Simulation summary

## MoSSe, free-standing 2D crystal
rSCAN results
remark: doubtful
VBM depth below vacuum: 5.51 eV

## YMnGa in P4/nmm
PET-OMat-S (machine-learned potential) results
arithmetic mean of the Voigt and Reuss shear moduli: 30.27 GPa
Young's modulus (Voigt–Reuss–Hill average): 78.33 GPa
elastic stiffness constant C11: 99.23 GPa
elastic stiffness constant C12: 37.15 GPa
elastic stiffness constant C13: 54.55 GPa
elastic stiffness constant C33: 79.54 GPa

## GaAl2PAs2 in P3m1
PET-MAD-S 1.6 (machine-learned potential) results
volume per atom: 22.0 Å³/atom

## Ge2SnTiO6 in P4/mmm
GGA-PBE results
E_f: -1.50 eV/atom

## Fe4Cu13Si4 in F-43m
GGA-PBE results
unit-cell parameter a: 10.34 Å

## α-cesium antimony chloride in P321, at 8 gigapascals
rev-vdW-DF2 results
calculated min. direct gap: 1.808 eV
expt.: Cs3Sb2Cl9 (orthorhombic beta phase, Pnma) at ambient pressure: optical gap = 2.86 eV (UV-vis absorption)

## β-silicon nitride in P6_3/m, +2.4% strain applied along the [1-100] axis
r²SCAN results
volume per atom: 10.5 Å³/atom
expt.: unstrained Si3N4 (P63/m): volume = 10.39 Å³/atom (150 K, diffraction)

## Ba2VGe2O8 in P4bm
PBE+U results
max. atomic spin moment ms: 1.040 Bohr magnetons

## AuScBr4 in C2/m
DFT-LDA results
remark: doubtful: it includes the strain energy of another functional's geometry
E_f: -1.33 eV/atom

## PbZnSSe in R3m
GGA-PBE results
remark: doubtful
hole eff. mass (directional harmonic avg.): 0.642 m₀

## ordered In0.5Ga0.5AlO3 in R3
GGA-PBEsol results
unit-cell parameter a: 5.035 Å
unit-cell parameter c: 13.42 Å
D_calc: 5.654 g/cm3
nearest-neighbor distance averaged over all atoms: 1.922 Å

## In2PI in P3m1, (0001) biaxial strain, ε = +1.6%
PBE+D3(BJ) results
εzz (z normal to the (0001) plane): -1.126 %

## ferroelectric LiTaO3 in R3c
HSE06@PBE results
calculated band gap: 5.58 eV
expt.: band gap = 4.64 eV (optical absorption edge)

## ordered CuIn0.5Al0.5O2 in Imm2
DFT-LDA results
remark: doubtful
hole eff. mass (directional harmonic avg.): 3.879 m₀

## ordered Si0.5Sn0.5 in P-6m2
GGA-PBEsol results
calculated band gap: 0.00 eV

## Cd5HgS5Se in P3m1
GGA-PBEsol results
electron band mass: 0.07 m₀

## ordered HfS0.5Se1.5 in P3m1, (0001) biaxial strain, ε = -1%
PBE+D3(BJ) results
lowest Γ-point phonon frequency excluding acoustic modes (imaginary reported as negative): 24.07 1/cm

## ZrTaNb4N6 in C2/m, (100) biaxial strain, ε = +2%
r²SCAN results
average DOS within approximately ±0.4 eV of the Fermi level: 0.300 states/eV per atom
strain energy Es: 12.05 meV/atom
mean in-plane stress σ∥ (positive = tensile): 8.819 GPa

## Pt3NiGe2Si2 in Pm, (001) biaxial strain, ε = -1.5%
GGA-PBEsol results
volume per atom: 14.5 Å³/atom

## Ba3B2As4 in P212121, +2% biaxial strain in the (010) plane, other dimensions held
GGA-PBEsol results
remark: doubtful
strain energy Es: 4.536 meV/atom

## ordered W0.25Mo0.75S2 in Cm
r²SCAN+D3(BJ)-ATM results
remark: without LO-TO splitting
highest-frequency Γ mode without LO–TO splitting: 473 1/cm

## PbSb2Te4 in R-3m, (0001) biaxial strain, ε = +4.5%
r²SCAN+rVV10 results
volume per atom: 34.5 Å³/atom

## YN in Fm-3m, on the lattice of InN
GGA-PBE results
remark: without LO-TO splitting
highest-frequency Γ mode without LO–TO splitting: 262 1/cm

## ordered Sc0.25In0.5Ga0.25N in Cm, at 7.5 gigapascals
HSE results
calculated band gap: 2.31 eV